GaLaSe3 (space group Pm-3m, No. 221)
functional: DFT (PBE)
E_f: -0.89 eV/atom

Al2Ti (space group Cmmm, No. 65), [010], [100] shear strain component = +5.4%
functional: DFT (PBE)
electronic DOS in a window of about ±0.2 eV centered on the Fermi energy: 0.441 states/eV per atom
elastic strain energy: 11.78 meV per atom
tangential stress: 4.387 GPa

ordered Ge0.5Si0.5O2 (space group P321, No. 150), biaxial ε_∥ = -1.6%, (0001) plane
functional: r2SCAN meta-GGA
a-axis lattice constant: 5.023 angstrom
c: 8.931 angstrom
calculated density: 2.803 g/cc
nearest-neighbor distance averaged over all atoms: 1.659 angstrom
shortest Ge–neighbor distance in the first coordination shell: 1.717 angstrom
longest Ge–neighbour distance in the first coordination sphere: 1.741 angstrom

Mo2S7SeW2 (space group Pm, No. 6)
functional: r2SCAN+rVV10
direction-averaged hole mass m_h (harmonic mean): 0.684 m_e

BrCl2CsPb perovskite (space group P4/mmm, No. 123), uniaxial [100] strain of -1%
functional: DFT (PBE)
wavenumber of the lowest-lying optical phonon at the Brillouin zone centre (negative if imaginary): -27.88 cm^-1

rhombohedral KNbO3
functional: CHGNet 0.3.0 (machine-learned potential)
volume: 13.7 A^3/atom
lab value: KNbO3 (P4mm): volume 12.98 Å³/atom (diffraction)

Sn3As4 (space group Fd-3m)
functional: PET-MAD-S 1.6 (machine-learned potential)
energy per atom referenced to the P63/m structure: -38.89 meV per atom

AuInMgY (space group F-43m, No. 216)
functional: PET-OMat-S (machine-learned potential)
isotropic aggregate V_P: 3.376 km/s
S-wave velocity of the polycrystalline material: 1.522 km/s
Debye temperature from elastic constants: 181.4 K

orthorhombic tridymite (SiO2) (space group C2221)
functional: HSE06@PBE
computed VBM–CBM gap: 7.34 eV
lab value: SiO2 (quartz, P3121): band gap 9.0 eV (approximate)

GaO7ScSi2 (space group C2, No. 5)
functional: DFT (PBE)
direction-averaged hole mass m_h (harmonic mean): 2.182 m_e

CoFeLa2Si2 (space group P-4m2, No. 115)
functional: WC
remark: doubtful: the average over energy may be far from the value at the Fermi level itself, and can even change the other way
electronic DOS in a window of about ±0.2 eV centered on the Fermi energy: 0.488 states/eV per atom

Se2W, 2D sheet
functional: DFT (PBE)
electron affinity (EA): 3.49 eV

C2N3Ta5 (space group R-3m, No. 166), pressure: 8 GPa
functional: DFT (PBEsol)
volume: 10.5 A^3/atom

Ga3Mg2O8Sc (space group Cm, No. 8), biaxial ε_∥ = -0.75%, (001) plane
functional: DFT (PBE)
longest Ga–neighbour distance in the first coordination sphere: 2.114 angstrom
lattice strain Δd/d_0 of the (001) planes: 0.824 %

Hg6S2SeTe3 (space group P31m, No. 157), biaxial ε_∥ = -1.5%, (10-10) plane
functional: DFT (PBEsol)
elastic strain energy: 2.468 meV per atom
direction-averaged in-plane stress σ_ip (positive for tension): -0.840 GPa

SbScSe2Te, 2D sheet, under an in-plane biaxial strain of +0.5%
functional: MACE-MPA-0 (machine-learned potential)
remark: without LO-TO splitting
highest-frequency Γ mode without LO–TO splitting: 267 cm^-1

Co2O6RhSb (space group R3, No. 146)
functional: r2SCAN meta-GGA
largest single-site spin moment (m_max): 2.650 μ_B

Cu3Au-type Au3Pd
functional: DFT (PBEsol)
computed VBM–CBM gap: 0.00 eV

Ba2HfO6Zr (space group Fm-3m, No. 225), pressure: 6 GPa
functional: DFT (PBE)
CBM effective mass: 0.48 m_e

BiO3Sc (space group R3c, No. 161), biaxial ε_∥ = -0.5%, (0001) plane
functional: PET-MAD-S 1.6 (machine-learned potential)
volume: 13.6 A^3/atom
lab value: unstrained BiO3Sc (C2): volume 13.73 Å³/atom (diffraction)

MoSi6Ta2 (space group C222, No. 21)
functional: SCAN
remark: doubtful: it includes the strain energy of another functional's geometry
E_f: -0.40 eV/atom

TiW (space group Cmmm, No. 65), biaxial ε_∥ = +3%, (010) plane
functional: PET-OMAD-S (machine-learned potential)
remark: without LO-TO splitting
highest-frequency Γ mode without LO–TO splitting: 220 cm^-1

MoN8WZn6 (space group Pm, No. 6), biaxial ε_∥ = +1%, (010) plane
functional: MACE-MPA-0 (machine-learned potential)
elastic strain energy: 1.757 meV per atom
direction-averaged in-plane stress σ_ip (positive for tension): 2.225 GPa

ordered Si2.5Ge0.5C2 (space group Imm2, No. 44), biaxial ε_∥ = -2.25%, (001) plane
functional: r2SCAN meta-GGA
electronic DOS in a window of about ±0.2 eV centered on the Fermi energy: 0.086 states/eV per atom
direction-averaged in-plane stress σ_ip (positive for tension): -8.455 GPa

hexagonal F6K2Mn
functional: PBE+U
largest single-site spin moment (m_max): 2.970 μ_B

Co3Ge3PtSi (space group Pm, No. 6)
functional: r2SCAN meta-GGA
remark: doubtful: it includes the strain energy of another functional's geometry
E_f: -0.24 eV/atom

wurtzite OZn (space group P6_3mc, No. 186), uniaxial [0001] strain of -1.2%
functional: CHGNet 0.3.0 (machine-learned potential)
elastic strain energy: 0.648 meV per atom
stress along the uniaxial loading direction (positive for tension): -1.497 GPa

ordered AlAs0.4Sb0.6 (space group I-4m2, No. 119), biaxial ε_∥ = +1.5%, (001) plane
functional: DFT (PBEsol)
lattice strain Δd/d_0 of the (001) planes: -1.563 %

AlCl3, 2D sheet, under an in-plane biaxial strain of -1%
functional: DFT (PBEsol)
electron affinity (EA): 2.25 eV

MgCdTe2 (space group P-4m2)
functional: DFT (PBEsol)
wavenumber of the lowest-lying optical phonon at the Brillouin zone centre (negative if imaginary): 42.57 cm^-1
mean high-frequency relative permittivity: 6.971

HfO4Si (space group F-43m, No. 216), biaxial ε_∥ = -1.6%, (001) plane
functional: DFT (PBE)
computed smallest valence-to-conduction band gap at the same k-point: 4.753 eV

chalcopyrite CuGaS2
functional: AM05
volume: 18.4 A^3/atom
lab value: volume 18.72 Å³/atom (diffraction)